CdSbS2Cl (space group C2/m, No. 12)
functional: DFT (r2SCAN)
V/N: 24 A^3/atom
lab value: CdSbS2Cl (Pnma): volume = 23.80 Å³/atom (293 K, diffraction)

VSn2TaTe7Se (space group Pm, No. 6), at 8 GPa
functional: r2SCAN+rVV10
reflectivity at 589 nm: 49.31 %
real refractive index (589 nm): 3.122
extinction coefficient κ (λ = 589 nm): 2.765
real refractive index (193 nm): 1.512
extinction coefficient κ (λ = 193 nm): 2.227

Ba3Pb2Si2 (barium lead silicide) (space group Immm, No. 71)
functional: N12
density of states N(E) averaged over approximately EF ± 0.2 eV: 0.807 states/eV per atom

TiPtSi (space group P-62m)
functional: PET-OMat-S (machine-learned potential)
shear modulus (VRH average): 77.87 GPa
modulus of elasticity (Hill average): 204.7 GPa
energy per atom referenced to the Pnma structure: 51.55 meV per atom
Poisson's ratio (Voigt–Reuss–Hill average): 0.314
longitudinal sound velocity vl (polycrystalline): 5.368 km s⁻¹
polycrystalline transverse sound velocity: 2.795 km s⁻¹

SiO2 (space group I41/amd)
functional: DFT (PBEsol)
V/N: 20 A^3/atom
lab value: SiO2 (P3121): volume = 12.58 Å³/atom (diffraction)

C9H8BrNO (space group P-1, No. 2), at 6 GPa
functional: r2SCAN+D3(BJ)
remark: without LO-TO splitting
top zone-centre optical mode: 3263 1/cm

CrCu3 intermetallic (space group Pmmn, No. 59), +2% equibiaxial strain in (001), other strain components zero
functional: DFT (PBEsol)
density of states N(E) averaged over approximately EF ± 0.2 eV: 0.551 states/eV per atom
maximum local spin moment: 2.983 Bohr magnetons
average of the two in-plane principal stresses (tension taken as positive): 5.928 GPa

C6H5BrN2 (space group P-1, No. 2), at 2 GPa
functional: r2SCAN+D3(BJ)
V/N: 10 A^3/atom

SnCd3STe3 (space group P3m1, No. 156)
functional: PET-OMat-S (machine-learned potential)
remark: without LO-TO splitting
top zone-centre optical mode: 221 1/cm

KLaSn2O6 (potassium lanthanum tin oxide) (space group P4/mmm, No. 123)
functional: vdW-DF-cx
formation energy from the elements: -2.4 eV/atom

Ti2VMoS8 (titanium vanadium molybdenum sulfide) (space group Pmm2, No. 25)
functional: rMS-RPBEl
density of states N(E) averaged over approximately EF ± 0.4 eV: 0.382 states/eV per atom

YMn2Co2 intermetallic (space group I4/mmm, No. 139)
functional: TM
remark: not the ground state
calculated Eg: 0.0 eV

LuSiNO2 (space group Imma, No. 74)
functional: hybrid DFT (HSE06)
calculated Eg (direct): 3.697 eV

TaPtSi (space group Pnma), +1.5% biaxial strain in the (001) plane
functional: HSE12
calculated Eg: 0.0 eV

D022 Ni3Al
functional: PET-OMat-S (machine-learned potential)
elastic constant C44: 125.0 GPa
Poisson's ratio (Voigt–Reuss–Hill average): 0.322
longitudinal sound velocity vl (polycrystalline): 6.111 km s⁻¹
polycrystalline transverse sound velocity: 3.133 km s⁻¹
Debye temperature from elastic constants: 465.9 K
lab value: Ni3Al (Pm-3m): Poisson's ratio = 0.305 (polycrystal, 298 K), Debye temperature = 438 K (single crystal, from elastic constants, from elastic moduli, Leibfried method)

Cd2CrAl3O8 (cadmium chromium aluminum oxide) (space group R-3m, No. 166), in the Zn2CrAl3O8 lattice
functional: DFT (r2SCAN)
electron effective mass m*: 0.39 m_e

Mo4IrPt2Ni intermetallic (space group Amm2, No. 38)
functional: DFT (r2SCAN)
formation energy from the elements: -0.1 eV/atom

tetragonal CaTiO3, under biaxial strain of -3% in the (001) plane
functional: DFT (r2SCAN)
lattice strain perpendicular to the (001) planes: 2.065 %

BaSrCuP2 (barium strontium copper phosphide) (space group Cmc2_1, No. 36), under biaxial strain of +2% in the (001) plane
functional: DFT (r2SCAN)
cell parameter a: 4.223 Å
cell length b: 17.99 Å
lattice parameter c: 7.269 Å
ρ_calc: 4.215 g/cm3
average nearest-neighbor distance: 2.650 Å
shortest bond length from Sr to its first coordination sphere: 3.088 Å

HfSiO4 (space group Cmmm, No. 65), under biaxial strain of -1.2% in the (010) plane
functional: hybrid DFT (HSE06)
calculated Eg: 3.6 eV
lab value: unstrained HfSiO4 (amorphous): band gap = 6.0 eV

Cr5Fe3 (space group Cmmm)
functional: MACE-MPA-0 (machine-learned potential)
shear modulus (VRH average): 102.2 GPa
modulus of elasticity (Hill average): 256.1 GPa
Poisson's ratio (Voigt–Reuss–Hill average): 0.253
longitudinal sound velocity vl (polycrystalline): 6.363 km s⁻¹
polycrystalline transverse sound velocity: 3.660 km s⁻¹
Debye temperature from elastic constants: 534.2 K

FePt6Pd (space group Pmm2)
functional: OFR2
magnetic moment per atom: 0.6 μB/atom

NaLiAuF6 (sodium lithium gold fluoride) (space group P-31c, No. 163), in the NaLiCuF6 lattice
functional: DFT (PBEsol)
remark: doubtful: the average over energy may be far from the value at the Fermi level itself, and can even change the other way
density of states N(E) averaged over approximately EF ± 0.4 eV: 0.608 states/eV per atom

SrVO3 (strontium vanadium oxide) (space group P2_1/m, No. 11)
functional: MACE-MPA-0 (machine-learned potential)
remark: doubtful: it relaxed to a cell whose proportions differ from the given one's by over 8%
shear modulus (VRH average): 29.51 GPa
modulus of elasticity (Hill average): 77.23 GPa
Poisson's ratio (Voigt–Reuss–Hill average): 0.309
longitudinal sound velocity vl (polycrystalline): 5.344 km s⁻¹
polycrystalline transverse sound velocity: 2.812 km s⁻¹
Debye temperature from elastic constants: 366.9 K
lab value: SrVO3 (Pm-3m): shear modulus = 90 GPa, Young's modulus = 224 GPa